r²SCAN+rVV10 predicts that CsLa3Te4 [R-3m] has an enthalpy of formation of -1.79 eV atom⁻¹.

r²SCAN+rVV10 gives tetragonal Al1 Ba1 Ir1 [P4/nmm, no. 129] an enthalpy of formation of -0.57 eV atom⁻¹.

r²SCAN+rVV10 predicts that rhombohedral Bi2 Ge3 Se6 [R3m, no. 160] has an enthalpy of formation of -0.25 eV atom⁻¹.

r²SCAN+rVV10 predicts that triclinic As1 Ca4 Hf1 S23 Sc7 Zr4 [P1, no. 1] has an enthalpy of formation of -2.08 eV atom⁻¹.

r²SCAN+rVV10 predicts that Sr2CdWO6 [P21/c] has an enthalpy of formation of -2.69 eV atom⁻¹.

PBEsol gives cubic Al1 Mg2 Rh4 V1 [Fd3̄m, no. 227] an enthalpy of formation of -0.61 eV atom⁻¹.

r2SCAN predicts that monoclinic Ga1 H1 Se2 [Cc, no. 9] has an enthalpy of formation of -0.43 eV atom⁻¹.

r2SCAN predicts that rhombohedral Ge4 Y5 [R3, no. 146] has an enthalpy of formation of -0.91 eV atom⁻¹.

r2SCAN gives MoPt2-type VPt2 [Immm] an enthalpy of formation of -0.62 eV atom⁻¹. In experiments on VPt2 (Immm), the formation enthalpy is -111.6 kJ/mol (direct synthesis calorimetry at 1473 K).

r2SCAN predicts that monoclinic O1 Sb4 Sn6 Te1 [Cm, no. 8] has an enthalpy of formation of -0.14 eV atom⁻¹.

r2SCAN gives trigonal N4 Sc1 Ti4 [P3̄m1, no. 164] an enthalpy of formation of -1.85 eV atom⁻¹.

r²SCANh gives monoclinic Au1 Lu12 O28 Ta3 [P2, no. 3] an enthalpy of formation of -3.42 eV atom⁻¹.